LAK run on orthorhombic ordered Si0.375Ge0.625 [Pmm2, #25], biaxially strained by -0.75% in the (100) plane finished: calculated minimum vertical band gap = 1.117 eV
PBE run on hexagonal NbWMoC3 [P-6m2, #187], P-6m2 configuration, 0% heteroatomic pairs finished: E_f = -0.19 eV per atom
r²SCAN run on orthorhombic ordered Ge1.5Si1.5N4 [Imm2, #44], biaxially strained by +2.25% in the (100) plane finished: directionally averaged hole effective mass (harmonic mean) = 0.771 m_0, strain-induced change in total energy = 18.32 meV atom⁻¹, average in-plane normal stress (+ tensile, − compressive) = 14.30 GPa
CHGNet 0.3.0 (machine-learned potential) run on rhombohedral ScGa2AlO6 [R3, #146], biaxially strained by -2% in the (0001) plane finished: V/N = 9.9 A^3/atom
LDA run on hexagonal TaWS2Se2 [P-6m2, #187] finished: DOS within ~0.2 eV of EF = 0.462 states/eV per atom
PBE run on tetragonal Li4AgCl5 [I4/mmm, #139] finished: E_f = -1.54 eV per atom
optB88-vdW run on hexagonal NbMoPt6 [P-6m2, #187], uniaxial [0001] strain of -2% finished: V/N = 15.7 A^3/atom
r²SCAN run on hexagonal SnSi2 [P6/mmm, #191], under 3 GPa pressure (remark: doubtful: it includes the strain energy of another functional's geometry) finished: enthalpy difference with respect to the Imma structure = 381.0 meV atom⁻¹
MACE-MPA-0 (machine-learned potential) run on LiMgHBr2 [P2/m] finished: V/N = 20.7 A^3/atom
SevenNet-0 (machine-learned potential) run on Ni5Ge2Si3 [P4/mmm] (remark: doubtful: it relaxed to a cell whose proportions differ from the given one's by over 8%) finished: elastic stiffness constant C44 = 4.05 GPa
PBE run on tetragonal ordered Sn0.5Ge0.5O2 [P-42_1m, #113] (remark: without LO-TO splitting) finished: maximum zone-center phonon frequency (no LO-TO splitting) = 752 cm^-1
PBE0@PBE run on vacancy-ordered double perovskite caesium hexachloroplumbate(IV) finished: calculated band-gap energy = 3.28 eV
PBE run on trigonal Mg3Hg2ZnSe6 [P3m1, #156] finished: E_f = -0.79 eV per atom
GFN1-xTB (tight binding) run on In3P2As [Pmm2] finished: Hill-averaged shear modulus GH = 19.57 GPa, polycrystalline Young's modulus (Hill) = 53.16 GPa, Poisson's ratio (Hill) = 0.358, empirically estimated Vickers hardness = 2.955 GPa, longitudinal acoustic velocity (polycrystalline average) = 4.239 km s⁻¹, speed of sound (shear waves, polycrystal) = 1.993 km s⁻¹
GW (G₀W₀@PBE) run on monoclinic WSSe [Cm, #8] finished: calculated minimum vertical band gap = 1.814 eV [lab value: WSSe (alloy, P63/mmc): optical gap = 1.77 eV (1 layer, micro-photoluminescence peak)]
GFN1-xTB (tight binding) run on Ga5P3As2 [Cm] finished: Hill-averaged shear modulus GH = 34.85 GPa, polycrystalline Young's modulus (Hill) = 88.47 GPa, Poisson's ratio (Hill) = 0.269, empirically estimated Vickers hardness = 5.262 GPa, longitudinal acoustic velocity (polycrystalline average) = 5.088 km s⁻¹, speed of sound (shear waves, polycrystal) = 2.858 km s⁻¹